Computed values

InAl3N4 (Cm) / r2SCAN meta-GGA / rms displacement at 298 K (N, a): 0.062 Å / rms displacement at 298 K (N, b): 0.063 Å / rms displacement at 298 K (N, c): 0.062 Å
geversite (PtSb2) / revTPSS / volume: 22.5 Å³ per atom; vs measured: volume = 22.28 Å³/atom (diffraction)
BaB2S3O13 (Pnma), at 300 K / r2SCAN meta-GGA / median lifetime (heat carriers along the worst direction): 5.1 ps
intermetallic FePd6Cu (P4/mmm) / r2SCAN + spin-orbit coupling / magnetic anisotropy constant: -0.31 MJ/m³ / magnetic anisotropy energy: -0.22 meV per magnetic atom
BaTiF6 (R-3m), O on F's site / r2SCAN with HSE06 band edges / transition level above valence band (+3/+2): 0.44 eV
chromium manganese iridium nitride Cr2MnIrN (Pmm2) / r2SCAN meta-GGA / field gradient Vzz (Ir): 4.10 ×10²¹ V/m² / field gradient's asymmetry (Ir): 0.44
intermetallic Sc4Pt2AgAu (R-3m) / r2SCAN meta-GGA / quadrupole coupling size (Au): 18.8 MHz / highest NQR line (Au): 9.38 MHz
Ni3Ir (Pmmn) / r2SCAN meta-GGA / field gradient Vzz (Ir): -1.22 ×10²¹ V/m² / field gradient's asymmetry (Ir): 0.63 / quadrupole coupling size (Ir): 24.1 MHz / highest NQR line (Ir): 12.8 MHz
rubidium manganese zirconium selenide RbMnZrSe3 (Cmcm) / r2SCAN + spin-orbit coupling / orbital moments (spins along b, Mn): 0.026 μB / orbital moments (spins along b, Zr): -0.026 μB / orbital moments (spins along a, Mn): 0.026 μB / orbital moments (spins along a, Zr): -0.023 μB
Th(TeO3)2 (P2_1/c) / r2SCAN meta-GGA / electron polaron mass: 5.4 m_e
HfZr2Ir2PdAl3 (Amm2) / r2SCAN meta-GGA / field gradient Vzz (Hf): 18.0 ×10²¹ V/m² / quadrupole coupling size (Hf): 1466 MHz / highest NQR line (Hf): 314 MHz
molybdenum chromium gallium carbide Mo3CrGa2C2 (P3m1) / r2SCAN + spin-orbit coupling / orbital moments (spins along c, Cr): -0.002 μB / orbital moments (spins along a, Cr): 0.004 μB
sodium thallium osmium bromide NaTlOsBr6 (P-31c), 189Os Mössbauer effect / r2SCAN+rVV10 / isomer shift against a source of ¹⁸⁹Ir (Os): 1.10 mm/s / quadrupole coupling (Os): -26.35 mm/s / field gradient Vzz (Os): -37.0 ×10²¹ V/m² / field gradient's asymmetry (Os): 0.00
BeGeAs2 (I-42d), Ge self-interstitial / r2SCAN with HSE06 band edges / transition level above valence band (0/-1): 1.24 eV / transition level below conduction band (0/-1): 0.06 eV / transition level above valence band (-1/-2): 1.27 eV / transition level below conduction band (-1/-2): 0.02 eV
intermetallic MnPd4Pt (Cmmm) / r2SCAN + spin-orbit coupling / magnetic anisotropy constant: 3.98 MJ/m³ / magnetic anisotropy energy: 2.2 meV per magnetic atom / magnetic anisotropy field: 13 T / magnetic hardness parameter: 2.96 / bound on the energy product: 114 kJ/m³
intermetallic Y5PtCu4 (P4/mmm) / r2SCAN meta-GGA / field gradient Vzz (Pt): -6.19 ×10²¹ V/m² / field gradient's asymmetry (Pt): 0.00